zinc-blende indium monophosphide (#216), -1.2% uniaxial strain along [110]; PBEsol on HSE06 bands+SOC; electron mobility at 300 K (mean over directions) 3682 cm²/(V s); electron mobility at 300 K (along the stress) 3621 cm²/(V s); electron mobility at 300 K (across the stress, on average) 3713 cm²/(V s); hole mobility at 300 K (mean over directions) 282.9 cm²/(V s); hole mobility at 300 K (along the stress) 565.9 cm²/(V s); hole mobility at 300 K (across the stress, on average) 141.5 cm²/(V s) [measured: unstrained InP (F-43m): electron mobility 4600 cm²/(V s) (295 K); unstrained InP (zincblende, F-43m): hole mobility 0.015 m²/(V s), or 150 cm²/(V s) (298 K)]
AlB2N3 (I-4m2), +1.6% biaxial strain in the (001) plane, other dimensions held; PBEsol (remark: doubtful); hole mass (harmonic mean over directions) 0.786 m_e
LiAg (R-3m); PBEsol; density of states within about 0.4 eV of the Fermi level 0.280 states/eV per atom; shear modulus (Hill average) 12.82 GPa; Young's modulus (Hill average) 35.41 GPa; elastic constant C11 86.77 GPa; elastic constant C12 37.91 GPa; elastic constant C13 24.62 GPa
rhombohedral ordered Mg₀.₅Zn₀.₅O (#166), +0.75% biaxial strain in the (11-20) plane; PET-OMAD-S (machine-learned potential); mean lattice thermal conductivity at 300 K 8.838 W/(m K); lattice thermal conductivity across the c axis at 300 K 9.651 W/(m K); lattice thermal conductivity along the c axis at 300 K 7.211 W/(m K); mean lattice thermal conductivity at 300 K with a single isotope of each element 9.018 W/(m K)
Rh (Fm-3m), at 10 GPa; PET-OMAD-S (machine-learned potential); longitudinal speed of sound in a polycrystal 6.925 km/s; transverse speed of sound in a polycrystal 3.945 km/s; elastic Debye temperature 554.6 K [measured: Rh (Fm-3m): Debye temperature 478 K (from the low-temperature heat capacity, on a sample of 99.98% purity); Rh (Fm-3m) at ambient pressure: transverse speed of sound 3470 m/s; Rh (fcc, Fm-3m) at ambient pressure: longitudinal speed of sound 6.194 km/s]
rhombohedral AlBNAs (#160), +1.6% biaxial strain in the (10-10) plane; LAK; energy relative to the unstrained cell 6.900 meV/atom; mean in-plane stress, positive in tension 5.763 GPa
Na7LiSe4 (P-43m); LDA; highest zone-centre vibration of the computed cell 280.8 cm⁻¹; energy of mixing from Li2Se and Na2Se in the Fm-3m structure 16.38 meV/atom
rhombohedral AlBN₂ (#160), +3% biaxial strain in the (0001) plane; PBEsol; transverse speed of sound in a polycrystal 5.891 km/s; elastic Debye temperature 953.6 K
hexagonal SrCdSi (#187); PET-MAD-S 1.6 (machine-learned potential) (remark: without LO-TO splitting); highest zone-center phonon 266 cm-1
cubic magnesium orthogermanate (#227), +2.25% biaxial strain in the (001) plane; HSE06@PBE; calculated band gap 4.90 eV [measured: Mg2GeO4 (spinel, Fd-3m): optical gap 5.1 eV (film, spectroscopic ellipsometry)]
brucite MgH₂O₂ (#164), +1% uniaxial strain along [11-20]; PBE+rVV10L; energy relative to the unstrained cell 0.256 meV/atom; uniaxial stress, positive in tension 1.442 GPa
1T-lithium titanium disulfide (#164), +1.6% biaxial strain in the (11-20) plane; LDA; calculated band gap 0.00 eV
hexagonal zinc(II) sulfide, -2% uniaxial strain along [0001]; PBE; volume 19.9 Å³/atom [measured: unstrained ZnS (P63mc): volume 19.81 Å³/atom (diffraction)]
trigonal Nb₂ZrC₃ (#164); LDA; calculated band gap 0.00 eV
w-boron nitride, at 7.5 GPa; PBEsol; lattice constant a 2.526 Å; lattice constant c 4.179 Å; density 3.568 g/cm³; mean distance to the nearest neighbour 1.550 Å; shortest distance from B to its first shell of neighbours 1.550 Å; longest distance from B to its first shell of neighbours 1.564 Å [measured: BN (w-BN, P63mc) at ambient pressure: a = 2.55, c = 4.213 Å (298 K, X-ray structural analysis); BN (wurtzite, P63mc) at ambient pressure: density 3.49 g/cm³ (296 K)]
tetragonal VSi₃ (#139); WC (remark: doubtful); mean Fermi velocity 3.244 10⁵ m/s
ZrTaB2 (P4/mmm); PW91; density of states within about 0.2 eV of the Fermi level 0.326 states/eV per atom; mean Fermi velocity 7.538 10⁵ m/s
tetragonal ordered ZnSe₀.₅Te₀.₅ (#115), +1% uniaxial strain along [001]; Stillinger-Weber (force field); energy relative to the unstrained cell 0.506 meV/atom; uniaxial stress, positive in tension 0.633 GPa
Ti2Ag (I4/mmm), on the lattice of Ti2Cd; LDA; density of states within about 0.2 eV of the Fermi level 1.031 states/eV per atom; mean Fermi velocity 2.788 10⁵ m/s
fcc iridium (#225), +3.6% uniaxial strain along [001], other dimensions held; AM05; resistivity times mean free path, ρλ (in the basal plane) 3.876 10⁻¹⁶ Ω m²; resistivity times mean free path, ρλ (along c) 3.588 10⁻¹⁶ Ω m²
cubic vanadium metal (#229), +1.5% uniaxial strain along [001], other dimensions held; PBEsol; resistivity from phonons at 300 K (in the basal plane) 25.10 μΩ cm; resistivity from phonons at 300 K (along c) 25.47 μΩ cm; electrons' mean free path at 300 K 1.551 nm [measured: unstrained V (Im-3m): resistivity 19.6 μΩ cm (electrical conductivity); unstrained V (bcc, Im-3m): resistivity 20 μΩ cm (298 K)]
Ti₂AlC MAX phase, on the lattice of Ti2GaC; PBEsol; mean distance to the nearest neighbour 2.268 Å; mean distance from the Al site to its 12 nearest neighbours 2.931 Å
Al3Pt (Pm-3n); PBEsol; density of states within about 0.2 eV of the Fermi level 0.319 states/eV per atom; shear modulus (Hill average) 48.83 GPa; Young's modulus (Hill average) 131.0 GPa; elastic constant C11 181.3 GPa; elastic constant C12 115.5 GPa; elastic constant C44 63.67 GPa
c-boron monophosphide, +0.75% uniaxial strain along [111]; PBEsol; longitudinal speed of sound in a polycrystal 11.31 km/s; transverse speed of sound in a polycrystal 7.375 km/s; elastic Debye temperature 1063 K [measured: unstrained BP (sphalerite, F-43m): Debye temperature 980 K (approximate, low-temperature form)]
hcp zinc metal, -2.4% biaxial strain in the (0001) plane; r2SCAN; density of states within about 0.2 eV of the Fermi level 0.187 states/eV per atom; Drude plasma energy (mean over directions) 9.059 eV; Drude plasma energy (in the basal plane) 8.631 eV; Drude plasma energy (along c) 9.860 eV; resistivity times mean free path, ρλ (mean over directions) 9.567 10⁻¹⁶ Ω m²; resistivity times mean free path, ρλ (in the basal plane) 10.01 10⁻¹⁶ Ω m² [measured: unstrained Zn (P63/mmc): plasma energy 10 eV, plasma energy 10.01 eV]
KNa3I4 (Pm-3m); PET-OMAD-S (machine-learned potential); formation energy -1.41 eV/atom
cubic TaMo (#221); r2SCAN; formation energy -0.20 eV/atom
cubic CaPb₃ (#221); PET-OMAD-S (machine-learned potential); shear modulus (Hill average) 15.19 GPa; Young's modulus (Hill average) 40.52 GPa; elastic constant C11 52.67 GPa; elastic constant C12 34.61 GPa; elastic constant C44 21.52 GPa; Poisson's ratio (Hill average) 0.334
hexagonal ordered Ta₀.₅Nb₀.₅C (#187); PBE; density of states within about 0.2 eV of the Fermi level 0.457 states/eV per atom; mean Fermi velocity 5.858 10⁵ m/s
rhombohedral germanium carbide (#166), +2.4% uniaxial strain along [0001], other dimensions held; HSE06@PBE; calculated band gap 0.97 eV
Nb2SnC MAX phase (P63/mmc); PBE; density of states within about 0.2 eV of the Fermi level 0.438 states/eV per atom
wurtzite MgTe (P63mc); PBEsol; lowest optical phonon at the zone centre (negative if imaginary) 36.29 cm⁻¹; mean lattice thermal conductivity at 300 K 8.717 W/(m K); lattice thermal conductivity across the c axis at 300 K 8.144 W/(m K); lattice thermal conductivity along the c axis at 300 K 9.863 W/(m K); mean lattice thermal conductivity at 300 K with a single isotope of each element 8.964 W/(m K)